* NbMo3C2N2 (P3m1), +1.2% biaxial strain in the (0001) plane: r²SCAN+D3(BJ) density of states N(E) averaged over approximately EF ± 0.2 eV 0.277 states/eV per atom, total energy per atom referenced to zero strain 6.503 meV atom⁻¹, direction-averaged in-plane stress σip (positive for tension) 8.199 GPa
* Ba2BiTaO6 (R-3): hybrid DFT (HSE06) theoretical band gap 3.65 eV [observed: Ba2BiTaO6 (R-3): band gap = 3.2 eV (film, 40 nm, optical absorption)]
* Cs2AuGaI6 (P4/mmm): MACE-MPA-0 (machine-learned potential) B0 17 GPa
* rhombohedral GeSb₂Se₄ (R3̄m): optB86b-vdW (remark: doubtful) density of states N(E) averaged over approximately EF ± 0.2 eV 0.233 states/eV per atom
* tetragonal HfO₈Zr₃ (P4̄m2), biaxially strained by -4.5% in the (001) plane: PET-OMAD-S (machine-learned potential) total energy per atom referenced to zero strain 83.36 meV atom⁻¹, direction-averaged in-plane stress σip (positive for tension) -28.59 GPa
* rhombohedral AlInO₆Sc₂ (R3): DFT (PBEsol) V/N 11.1 Å³ per atom
* trigonal Ga₅Li₁₈Si₃ (P3m1): DFT (PBE) theoretical density 2.219 g/cc, average nearest-neighbor distance ⟨dNN⟩ 2.580 angstrom, lattice parameter a 4.455 angstrom, unit-cell edge length c 24.28 angstrom, average distance from the Ga site to the atoms in its nearest-neighbour shell 2.874 angstrom
* orthorhombic HfSe₄Ti (Imma): PET-MAD-S 1.6 (machine-learned potential) minimum optical phonon frequency ω_min at the Γ point (imaginary modes negative) -54.29 cm⁻¹
* tetragonal AgB₂CoEr (I4̄m2): MACE-MPA-0 (machine-learned potential) elastic modulus C44 3.87 GPa, Hill-averaged Poisson ratio 0.407
* tetragonal Al₂Th₃ (P4/mbm): DFT (PBEsol) V/N 26.4 Å³ per atom
* orthorhombic Hf₂KO₆Sc (Pmm2): DFT (PBE) theoretical Eg (direct) 3.921 eV
* triclinic Ge₂O₈SiSn (P1̄), biaxially strained by -0.5% in the (001) plane: DFT (r2SCAN) V/N 9.5 Å³ per atom